At the PBEsol level, NbZrCN in R3m, #160 shows a volume of 11 Å³ per atom.
At the MEAM (force field) level, L12 Pt3Ti (under biaxial strain of +1% in the (110) plane) shows a volume of 15 Å³ per atom. Measurements on unstrained Pt3Ti (Pm-3m) find a volume of 14.80 Å³/atom (diffraction).
At the PET-MAD-S 1.6 (machine-learned potential) level, CuW in P4/nmm, #129 (under biaxial strain of -1.6% in the (100) plane) shows a volume of 14 Å³ per atom.
According to r2SCAN, Sn2Ni2CuAg3 in Pm, #6 has a volume of 16 Å³ per atom.